First-principles data

compound  symmetry  system  theory  remark  result  experimental value
Ba2PdAu6Si  R-3m  neutral Pd-on-Au antisite, 30-atom cell  WC  -  density of states N(E) averaged over approximately E$_F$ ± 0.4 eV 0.365 states/eV per atom  -
Nb$_2$MoGe$_6$  #21  -  DFT (r2SCAN)  -  average volume per atom 16 Å3/atom  -
FeCr2Se4  C2/m  (010) surface, 9.0 Å film  DFT-PBEsol  -  net spin moment 1.0 Bohr magnetons per atom  -
orthorhombic GeS  -  nanosheet, number of layers: 1  MS2  -  EA 3.4 eV  GeS (Pnma): electron affinity = 4.11 eV (photoemission ionisation energy minus band gap)
NbWSi$_2$C$_4$(11$\bar{2}$0) surface  #156  4.7 Å thick film  DFT (r2SCAN)  -  density of states N(E) averaged over approximately E$_F$ ± 0.2 eV 0.197 states/eV per atom  -
La$_4$RuAu$_3$  #25  -  DFT (r2SCAN)  -  average volume per atom 27 Å3/atom  -
Ba2CuO3  Immm  Nb substituting for Cu, 1 in 5  HSE12s  -  density of states N(E) averaged over approximately E$_F$ ± 0.4 eV 0.114 states/eV per atom  -
RbLaS2  R-3m, #166  neutral rubidium vacancy, relative to the pure elements, supercell of 28 atoms  DFT-PBEsol  -  formation enthalpy 3.6 eV  -
MgRh$_3$B  #221  neutral native B interstitial (B$_{i}$), 35-atom supercell, elemental reference states  PET-MAD-S 1.6 (machine-learned potential)  -  formation enthalpy -0.8 eV  -
Hf$_3$Fe$_8$Ga  #8  -  r2SCAN+rVV10  -  density of states N(E) averaged over approximately E$_F$ ± 0.4 eV 0.605 states/eV per atom; spin polarization near the Fermi level -18.18 %; maximum spin magnetic moment on a single atom 2.421 μ_B  -
BaSr$_4$O$_5$  #12  -  r2SCAN+D4  -  formation energy from the elements -3.0 eV/atom  -
HfNb2MoC4  C2/m  -  DFT (r2SCAN)  -  unit cell dimension a 10.50 angstrom; lattice constant b 3.166 angstrom; unit-cell edge length c 5.516 angstrom; mass per unit volume 9.348 g/cc; average nearest-neighbor distance 2.213 angstrom; lattice parameter β (conventional cell) 99.99 degrees  -
TiPtAu  P4/nmm  (101) surface, 9.3 Å film  r2SCAN+rVV10  -  surface energy per unit area 2.5 J/m2  -
LiFePb2O6  R3  neutral Li-on-Pb antisite (site 1 of 2), 40-atom cell  r2SCAN+rVV10  doubtful: the cells may be in different spin or electronic states, so their differences needn't come from the stated change  density of states N(E) averaged over approximately E$_F$ ± 0.4 eV 0.188 states/eV per atom; spin polarization near the Fermi level -65.07 %; total spin moment m$_s$ of the cell 7.422 μ_B; maximum spin magnetic moment on a single atom 1.793 μ_B  -
hafnon (HfSiO$_4$)  -  (1 1 0) surface plane, 4.6 Å thick film  PBE0@PBE  -  theoretical bandgap 6.6 eV  bulk HfSiO4 (amorphous): band gap = 6.0 eV
Hf$_2$SSe$_3$  #31  -  rVV10  -  bulk modulus K 35 GPa  -